We ran DFT-LDA on wurtzite indium antimonide and found that its average volume per atom is 34 A^3/atom. Experimentally, InSb (F-43m) has a volume of 34.12 Å³/atom (diffraction).
We ran DFT (PBEsol) on Zr substituting for Nb in ferroelectric LiNbO3 (space group R3c) (1 in 8) and found that its lattice parameter along the a axis is 5.152 Å, its c-axis lattice parameter is 13.90 Å, its average of the 6 shortest interatomic distances from the doping site is 2.082 Å and its relative variation of the volume per atom is 1.223 %.
We ran SCAN on a Cl atom occupying a C lattice site in rhombohedral TiTaC2 (space group R-3m) (site fraction 1/14) (remark: doubtful: it includes the strain energy of another functional's geometry) and found that its substitutional energy is 1.9 eV.
We ran DFT (PBEsol) on zinc-blende gallium phosphide and found that its average volume per atom is 21 A^3/atom. Measurements on it find a volume of 20.24 Å³/atom (diffraction).
We ran r2SCAN meta-GGA on a Ti atom occupying a W lattice site in trigonal WMo3N4 (space group P-3m1) (site fraction 1/4) and found that its lattice parameter along the a axis is 2.848 Å, its c-axis lattice parameter is 11.42 Å, its average of the 6 shortest interatomic distances from the doping site is 2.198 Å and its relative variation of the volume per atom is -0.356 %.
When neutral Nb on the Ti site in orthorhombic TiNbSi4 (space group Amm2) (pure-element reservoirs, 30-atom supercell) is calculated with DFT (PBEsol), the energy of formation is 0.6 eV.
We ran DFT (PBEsol) on tetragonal RhNiAs (100) (space group P4/nmm) (8.9 Å thick) and found that its mean density of states in a window of roughly ±0.2 eV centred on EF is 0.544 states/eV per atom.
We ran DFT-LDA on FeNi2B3 (space group C2/m) (remark: doubtful: it includes the strain energy of another functional's geometry) and found that its ΔHf is -0.3 eV per atom.